DFT results

Task: estimate the DFT (r2SCAN) result for cubic Cu$_4$TiLi (F$\bar{4}$3m).
Answer: cell volume per atom 13.0 Å³ per atom

Q: What does r2SCAN+D4 give for Si2H6Te (Pnn2)?
A: The cell volume per atom is 16.7 Å³ per atom.

Task: estimate the r2SCAN+rVV10 result for monoclinic CuNaO$_2$ (C2/m).
Answer: cell volume per atom 11.1 Å³ per atom
In experiments on CuNaO2 (C2/m), the volume is 11.45 Å³/atom (diffraction).

Q: What does DFT (r2SCAN) give for orthorhombic Os$_3$YB$_2$ (Imma)?
A: The cell volume per atom is 13.3 Å³ per atom.

Q: What does r2SCAN+D4 give for trigonal ZrO$_2$ (P$\bar{3}$m1)?
A: The cell volume per atom is 14.3 Å³ per atom.
When ZrO2 (P21/c) is measured, the volume is 11.88 Å³/atom (diffraction).

Task: estimate the r2SCAN+rVV10 result for monoclinic As$_4$Se$_2$S$_3$ (P2$_1$/m).
Answer: cell volume per atom 26.3 Å³ per atom

Task: estimate the hybrid DFT (HSE06) result for rhombohedral PbAg$_2$BaS$_3$ (R3m).
Answer: cell volume per atom 25.1 Å³ per atom

Q: What does DFT (r2SCAN) give for orthorhombic Sn$_2$AlNaS$_6$ (Fdd2)?
A: The cell volume per atom is 26.9 Å³ per atom.

Task: estimate the DFT-PBE result for tetragonal CuNaSe (P4/nmm).
Answer: cell volume per atom 19.3 Å³ per atom
In experiments on CuNaSe (P4/nmm), the volume is 19.11 Å³/atom (diffraction).

Q: What does DFT (r2SCAN) give for cubic InCe$_3$ (Pm$\bar{3}$m)?
A: The cell volume per atom is 29.4 Å³ per atom.

Q: What does hybrid DFT (HSE06) give for EuSi(PO4)2 (C2/m)?
A: The cell volume per atom is 11.8 Å³ per atom.

Q: What does DFT (r2SCAN) give for hexagonal Mo$_2$NbN$_2$ (P6$_3$/mmc) (non-spin-polarized)?
A: The cell volume per atom is 11.4 Å³ per atom.